Simulation summary

We ran Stillinger-Weber (force field) on hexagonal ZnS (zinc sulphide) (P63mc, no. 186) (-1% (0001) biaxial strain) and found that its strain-induced change in total energy is 1.414 meV per atom and its ⟨σ∥⟩ (tension positive) is -1.223 GPa.
When orthorhombic ordered In0.25Al0.75 (Cmmm, no. 65) is calculated with PET-OMat-S (machine-learned potential) (remark: doubtful: it relaxed to a cell whose proportions differ from the given one's by over 8%), the lowest Γ-point phonon frequency excluding acoustic modes (imaginary reported as negative) is 53.11 cm-1.
When 4H-germanium (P63/mmc, no. 194) (-1% (0001) biaxial strain) is calculated with r2SCAN meta-GGA, the strain-induced change in total energy is 2.579 meV per atom and the ⟨σ∥⟩ (tension positive) is -1.940 GPa.
When tetragonal Ba2TiPbO6 (P4/mmm, no. 123) (pressurized to 7.5 GPa) is calculated with DFT (PBE), the unit-cell edge length a is 4.122 Å, the c is 8.190 Å, the mass density is 7.466 g/cm^3, the ⟨dNN⟩ is 2.167 Å, the shortest bond length from Ti to its first coordination sphere is 1.903 Å and the longest center-to-vertex distance in the Ti coordination polyhedron is 2.061 Å.
When rhombohedral KLiTa2O6 (R3, no. 146) is calculated with MACE-MPA-0 (machine-learned potential), the single-crystal elastic constant C11 is 152.6 GPa, the single-crystal elastic constant C12 is 9.86 GPa, the single-crystal elastic constant C13 is 33.37 GPa, the single-crystal elastic constant C33 is 199.6 GPa and the single-crystal elastic constant C44 is -39.09 GPa.
When rhombohedral LuAl3O6 (R3, no. 146) is calculated with DFT (PBEsol), the average electron effective mass is 0.39 m₀.
We ran DFT (PBE) on cubic CdGa2O4 (cadmium gallate) (Fd-3m, no. 227) (in the CdIn2O4 lattice) and found that its ⟨dNN⟩ is 2.189 Å and its mean distance between the gallium site and the 6 closest atoms is 2.164 Å.
We ran DFT (PBE) on orthorhombic GaTa (Cmmm, no. 65) (+3% axial strain in the [010] direction) and found that its theoretical E_gap is 0.00 eV.
We ran vdW-DF2 on trigonal ordered ScTe0.5Se0.5 (P3m1, no. 156) (remark: doubtful: the average over energy may be far from the value at the Fermi level itself, and can even change the other way) and found that its average DOS within approximately ±0.4 eV of the Fermi level is 0.609 states/eV per atom.
When Al2PAs (P3m1) (at 2 GPa) is calculated with GW (G₀W₀@PBEsol), the theoretical minimum vertical band gap is 2.616 eV.
When Cd2SSe (P-6m2) (-1.2% biaxial strain in the (0001) plane) is calculated with SevenNet-0 (machine-learned potential), the strain-induced change in total energy is 2.069 meV per atom and the ⟨σ∥⟩ (tension positive) is -1.239 GPa.
When unstrained CsPbBrCl2 (alloy, Pnma) is measured, the band gap is 2.88 eV. We ran DFT-LDA on tetragonal CsPbBrCl2 (P4/mmm, no. 123) (-3% biaxial strain parallel to (100), zero out-of-plane strain) and found that its theoretical minimum vertical band gap is 0.926 eV.
When tetragonal Pb2HfRuO6 (P4/mmm, no. 123) is calculated with SevenNet-l3i5 (machine-learned potential), the lowest Γ-point phonon frequency excluding acoustic modes (imaginary reported as negative) is -105.5 cm-1.
We ran r2SCAN meta-GGA on orthorhombic ordered Hf0.75Ti0.25O2 (Amm2, no. 38) and found that its mean atomic volume is 10.7 Å³/atom.
When vacancy-ordered double perovskite cesium hexachloroplumbate(IV) is calculated with DFT (PBE), the G_VRH is 4.07 GPa, the Young's modulus E in the Hill approximation is 10.47 GPa, the single-crystal elastic constant C11 is 12.39 GPa, the single-crystal elastic constant C12 is 6.09 GPa and the single-crystal elastic constant C44 is 4.83 GPa.
We ran DFT (PBEsol) on orthorhombic NbMoAs2 (Pmm2, no. 25) (+1% (010) biaxial strain) and found that its average DOS within approximately ±0.2 eV of the Fermi level is 0.438 states/eV per atom, its ⟨vF⟩ is 3.798 10⁵ m/s, its strain-induced change in total energy is 2.399 meV per atom and its ⟨σ∥⟩ (tension positive) is 2.400 GPa.
We ran PBE+D4+SOC on an ultrathin sheet of ordered Mg0.5Cd0.5Cl2 (uniaxial strain εyy = +4%, y in-plane and ⊥ shortest lattice vector) and found that its EA is 3.60 eV.
When Ta3WNbC5 (Imm2) is calculated with DFT (PBEsol), the heat of formation is -0.49 eV/atom.
When monoclinic ordered GeS0.25Se0.75 (Pm, no. 6) (+0.5% axial strain in the [010] direction) is calculated with rev-vdW-DF2, the strain-induced change in total energy is 0.080 meV per atom and the uniaxial stress (tension positive) is 0.270 GPa.
When trigonal Ga6SbAs5 (P3m1, no. 156) is calculated with PBE0 (remark: doubtful: the step to a band edge, which was taken from another method's bands, may not hold here), the theoretical E_gap is 0.96 eV.
We ran r2SCAN meta-GGA on monoclinic MgSnO2 (P21/m, no. 11) (strained +1.2% in shear between [001] and [010]) and found that its theoretical minimum vertical band gap is 2.610 eV.
We ran DFT (PBE) on T′-phase praseodymium cuprate (+2.4% (001) biaxial strain) and found that its lattice strain Δd/d0 of the (001) planes is -1.187 %.
We ran DFT (PBEsol) on Heusler Co2MnGa (Fm-3m, no. 225) and found that its mean atomic volume is 11.2 Å³/atom.
When L12 Ni3Pt (Pm-3m) is calculated with SCAN, the average DOS within approximately ±0.2 eV of the Fermi level is 1.180 states/eV per atom, the spin polarization near the Fermi level is -72.78 % and the largest single-site spin moment (m_max) is 0.866 μ_B.
When hexagonal GaVO2Se2 (P-6m2, no. 187) is calculated with PBE+D3(BJ), the heat of formation is -0.95 eV/atom.
When rhombohedral In4GaAl2Sb7 (R3m, no. 160) is calculated with MACE-MPA-0 (machine-learned potential), the lowest Γ-point phonon frequency excluding acoustic modes (imaginary reported as negative) is 21.14 cm-1.
When orthorhombic Pb3SiO8 (Cmmm, no. 65) is calculated with LAK (remark: doubtful: it includes the strain energy of another functional's geometry), the heat of formation is -1.36 eV/atom.
In experiments on unstrained Ba2ZnBi2 (Ibam), the volume is 36.96 Å³/atom (200 K, diffraction). When orthorhombic Ba2ZnBi2 (Ibam, no. 72) (+3% (010) biaxial strain) is calculated with MACE-MPA-0 (machine-learned potential), the mean atomic volume is 40.4 Å³/atom.
When trigonal Cd3HgSe2Te2 (P3m1, no. 156) is calculated with SevenNet-l3i5+D3(BJ) (machine-learned potential), the heat of formation is -0.37 eV/atom.
When trigonal WMoSe2Te2 (P3m1, no. 156) (-2.4% axial strain in the [1-100] direction) is calculated with optB88-vdW, the lowest Γ-point phonon frequency excluding acoustic modes (imaginary reported as negative) is 20.33 cm-1.
We ran MACE-MPA-0+D3(BJ) (machine-learned potential) on tetragonal NaCuO (I4/mmm, no. 139) and found that its heat of formation is -1.08 eV/atom.
We ran BLYP on rhombohedral ordered Ge0.5Si0.5C (R3m, no. 160) and found that its mean atomic volume is 11.8 Å³/atom.